HISS run on tetragonal Mg₅PdIn (space group P4/mmm) finished: calculated band gap = 0.00 eV
HSE06 run on tetragonal Ta₃W₂V (space group P4/mmm) (remark: without LO-TO splitting) finished: top zone-centre optical mode = 229 cm⁻¹
PET-MAD-S 1.6 (machine-learned potential) run on monoclinic Hg₂Pb₂AsP₂Sb (space group C2) (remark: without LO-TO splitting) finished: top zone-centre optical mode = 270 cm⁻¹
r2SCAN run on monoclinic Rb₂CuAgZn₂Se₄ (space group C2/m) finished: maximum zone-centre phonon frequency ω_max of the modelled cell = 310.5 cm⁻¹
revTPSS run on monoclinic Nb₂V₂CN₃ (space group P2/m) finished: density of states N(E) averaged over approximately EF ± 0.2 eV = 0.442 states/eV per atom
MACE-MPA-0 (machine-learned potential) run on Mg5SSe4 (space group I4/mmm) finished: formation energy per atom = -1.27 eV per atom
HSE06 run on orthorhombic Sc₂SiGe (space group Amm2), +1.12% shear strain between [010] and [001] finished: minimum optical phonon frequency ω_min at the Γ point (imaginary modes negative) = 153.0 cm⁻¹
AM05 run on hexagonal WAs₂ (space group P6₃/mmc) finished: K0 = 119 GPa
optB88-vdW run on rock-salt ScSe (space group Fm-3m) finished: calculated band gap = 0.00 eV
HSE06 run on orthorhombic VPd (space group Pmma) finished: formation energy per atom = -0.18 eV per atom
HSE06 run on cubic KNaTa₂O₆ (space group Fm3̄m) finished: formation energy per atom = -2.76 eV per atom
PET-OMAD-S (machine-learned potential) run on hexagonal PtSn, +0.8% biaxial strain in the (11-20) plane finished: mean atomic volume = 20.1 Å3/atom [measured: unstrained PtSn (P63/mmc): volume 19.91 Å³/atom (diffraction)]
PBEsol run on Ba2Pd2SiGe5 (space group Amm2) finished: isotropic aggregate VP = 4.479 km/s, polycrystalline shear wave velocity = 2.512 km/s, Debye temperature (elastic) = 302.7 K
r2SCAN+SOC run on orthorhombic BaCu₄Sb₂ (space group Cmmm) finished: formation energy per atom = -0.30 eV per atom
optB88-vdW+SOC run on tetragonal Y₃Fe₂Zn (space group P4/mmm) finished: calculated band gap = 0.00 eV
r2SCAN+D3(BJ)-ATM run on CaY2S3O (space group Cm) finished: conduction-band effective mass = 0.92 m₀
MACE-MPA-0 (machine-learned potential) run on B19 MoIr (space group Pmma), +2% biaxial strain in the (001) plane (remark: without LO-TO splitting) finished: top zone-centre optical mode = 179 cm⁻¹
MS1 run on hexagonal TiGaAl (space group P6̄m2), on the lattice of ScGaAl finished: density of states N(E) averaged over approximately EF ± 0.2 eV = 0.710 states/eV per atom, average Fermi velocity = 3.573 10⁵ m/s
OFR2 run on monoclinic HfTi₅Mo₂Ga₄ (space group C2/m), +0.8% biaxial strain in the (001) plane finished: density of states N(E) averaged over approximately EF ± 0.4 eV = 0.583 states/eV per atom
PBEsol run on trigonal LaYCu₂O₄ (space group P3̄m1) finished: K0 = 117 GPa
r2SCAN run on monoclinic CuCdGaS₃ (space group Cm) finished: minimum optical phonon frequency ω_min at the Γ point (imaginary modes negative) = 57.82 cm⁻¹
PET-OMAD-S (machine-learned potential) run on Ag2Zn2In2Te3Se3 (space group P1) finished: polycrystalline shear wave velocity = 1.696 km/s, Debye temperature (elastic) = 186.0 K
HSE06 run on cubic Mg₂NiPd (space group Fm3̄m), on the lattice of Mg2NiCu finished: calculated band gap = 0.00 eV
r2SCAN run on orthorhombic Ti₂VSi₃ (space group Amm2), -1.6% biaxial strain in the (100) plane finished: unit-cell parameter a = 3.618 Å, unit-cell parameter b = 3.684 Å, c-axis length = 12.26 Å, mass density = 4.691 g/cm3, average nearest-neighbour interatomic distance = 2.585 Å, min. Ti–1NN distance = 2.582 Å
r2SCAN run on cubic YOH (space group F4̄3m) finished: mean atomic volume = 12.2 Å3/atom
AM05 run on orthorhombic VNi₂ (space group Immm), on the lattice of MoNi2 finished: density of states N(E) averaged over approximately EF ± 0.2 eV = 0.979 states/eV per atom, average Fermi velocity = 3.119 10⁵ m/s
PBEsol run on monoclinic Mo₃Ru (space group P2/m) finished: mean atomic volume = 14.9 Å3/atom
PBEsol run on tetragonal RuPdSi₂ (space group P4/mmm) finished: Debye temperature (elastic) = 374.7 K
PBEsol run on monoclinic RbK₂Cu₃Cl₆ (space group C2/m) finished: polycrystalline shear wave velocity = 0.800 km/s, Debye temperature (elastic) = 81.59 K
vdW-DF3-opt1 run on monoclinic La₆N₄SeS (space group C2/m) finished: density of states N(E) averaged over approximately EF ± 0.4 eV = 0.239 states/eV per atom
PBEsol+DMFT run on trigonal VSnS₂Se₂ (space group P3̄m1), +1% biaxial strain in the (0001) plane finished: largest long-lived d-shell local moment in the paramagnetic state = 1.017 μB, largest instantaneous d-shell magnetic moment = 2.005 μB, mass enhancement m*/m = 1.995
LDA run on rhombohedral BaSrF₂ (space group R3̄m) finished: K0 = 51 GPa